Computed values

Co1 Pb4 Sc2 Zn4 (space group Pmm2) by PBE => density 8.870 g/cm³, mean distance to the nearest neighbour 2.829 Å, lattice constant a 4.350 Å, lattice constant b 4.447 Å, lattice constant c 11.99 Å, mean distance from the Sc site to its first shell of neighbours 3.182 Å
cubic SrRuO3 (space group Pm-3m) by HSE06 => largest spin moment on one atom 1.131 μB [measured: SrRuO3 (perovskite, Pnma): ordered moment 1.4 μB (for Ru, neutron diffraction)]
CuAu-ordered Ga2PAs (space group P-4m2), -1% biaxial strain in the (001) plane by PBEsol => energy relative to the unstrained cell 1.859 meV/atom, mean in-plane stress, positive in tension -1.327 GPa
BaTiO$_3$ (barium titanate) (space group Amm2), -1.5% biaxial strain in the (010) plane by GW (G0W0@PBE) => calculated smallest direct gap 3.830 eV [measured: unstrained BaTiO3 (tetragonal, P4mm): smallest direct gap 3.05 eV (single crystal, 298 K, from k^2 extrapolation, optical absorption edge)]
Al2 Ga3 Sb5 (space group R3m) by PBEsol (remark: doubtful: the gap is so narrow that the bands may be inverted) => mean electron effective mass 0.02 electron masses
CuCrO$_2$ (cuprous chromite) (space group C2/m), +1% biaxial strain in the (001) plane by mBJ (remark: doubtful: the k-points may have missed a band edge, or a crossing of bands) => mean electron effective mass 2.34 electron masses
half-Heusler LuNiBi (space group F-43m) by PBE+U (remark: doubtful) => longitudinal speed of sound in a polycrystal 3.625 km/s, transverse speed of sound in a polycrystal 2.089 km/s, elastic Debye temperature 248.3 K
high quartz (silica) by PBEsol => mean electron effective mass 0.52 electron masses [measured: SiO2 (amorphous): electron mass 0.5 m_e (film, tunnelling effective mass, thermally grown thin oxide, Fowler-Nordheim tunnelling)]
ScTaO$_4$ (scandium tantalate) (space group Pnc2) by SevenNet-l3i5 (machine-learned potential) => volume 12.0 Å³ per atom
rock-salt InN (space group Fm-3m), -0.75% biaxial strain in the (001) plane by RPBE (remark: without LO-TO splitting) => highest zone-center phonon frequency 268 cm⁻¹ [measured: InN (F-43m): highest zone-centre phonon 457 cm⁻¹ (film, Raman scattering)]
Co3 Fe2 Pt1 (space group Cmmm), -1% biaxial strain in the (001) plane by PET-OMat-S (machine-learned potential) => energy relative to the unstrained cell 0.662 meV/atom, mean in-plane stress, positive in tension -0.758 GPa
B3 Ga1 N2 P2 (space group P3m1), on the lattice of AlB3N2P2 by rev-vdW-DF2 => mean distance to the nearest neighbour 1.765 Å, mean distance from the Ga site to its 3 nearest neighbours 1.765 Å
Al1 Bi2 Co1 O6 (space group P4/mmm) by PBE => formation energy -1.46 eV per atom
W2Sn2S7Se (space group Pm) by SevenNet-0 (machine-learned potential) (remark: doubtful: it includes the strain energy of another functional's geometry) => formation energy -0.41 eV per atom
CdCl$_2$ (cadmium chloride) (space group R$\bar{3}$m), -1% uniaxial strain along [11-20] by LDA => calculated smallest direct gap 3.566 eV [measured: unstrained CdCl2 (R-3m): band gap 6.4 eV (single crystal, near-normal-incidence reflectance)]
C6 Nb5 V1 (space group R32), at 3 GPa by rSCAN => density of states within about 0.4 eV of the Fermi level 0.727 states/eV per atom
Ga4P3As (space group Cm), -1.5% uniaxial strain along [010] by PBE => volume 21.3 Å³ per atom
O4 V1 Zr1 (space group Pmc2$_1$) by PBEsol => net magnetic moment 0.17 μB per atom
Hg2 Se1 Te1 (space group P$\bar{4}$m2) by MACE-MPA-0 (machine-learned potential) => volume 34.1 Å³ per atom
cubic perovskite GeTiO$_3$ by HSE06 => calculated smallest direct gap 3.175 eV
Ga3AlN4 (space group P3m1), +1% uniaxial strain along [0001] by HSE06@PBE => calculated band gap 3.29 eV [measured: Ga3AlN4 (alloy, P63mc): band gap 3.95 eV (film, 106 nm, 300 K, spectroscopic ellipsometry)]
LuYTa2O8 (space group P2) by mBJ => mean electron effective mass 2.84 electron masses
Ge2 Hf1 Si1 (space group P$\bar{4}$m2) by PBEsol => lowest optical phonon at the zone centre (negative if imaginary) -38.54 cm⁻¹
Cl6 Tl2 W1 (space group Fm$\bar{3}$m) by PBE => bulk modulus 13 GPa
Co3 Fe1 (space group Cmmm) by LDA => net magnetic moment 1.23 μB per atom
Cu1 Mg1 O2 (space group Amm2) by rev-vdW-DF2 => density of states within about 0.2 eV of the Fermi level 0.407 states/eV per atom, mean Fermi velocity 3.266 10⁵ m/s
anhydrite II (calcium sulfate), -0.8% biaxial strain in the (001) plane by HSE06@PBE => calculated band gap 8.17 eV
CsLi3S2 (space group P-3m1) by r2SCAN => volume 32.6 Å³ per atom
Au2 Cd1 Y1 (space group Fm$\bar{3}$m) by PBEsol => calculated band gap 0.00 eV
CsAlSiO4 (space group P1) by SevenNet-l3i5 (machine-learned potential) => volume 16.9 Å³ per atom [measured: CsAlSiO4 (Pna21): volume 16.22 Å³/atom (diffraction)]
Hf2 Pd1 (space group I4/mmm) by PBE => density of states within about 0.2 eV of the Fermi level 0.642 states/eV per atom, mean Fermi velocity 4.540 10⁵ m/s, Drude plasma energy (mean over directions) 4.582 eV, Drude plasma energy (in the basal plane) 4.625 eV, Drude plasma energy (along c) 4.496 eV, resistivity times mean free path, ρλ (mean over directions) 12.35 10⁻¹⁶ Ω m²
HfZrGe2O8 (space group Pmmm) by PET-OMat-S (machine-learned potential) (remark: without LO-TO splitting) => highest zone-center phonon frequency 847 cm⁻¹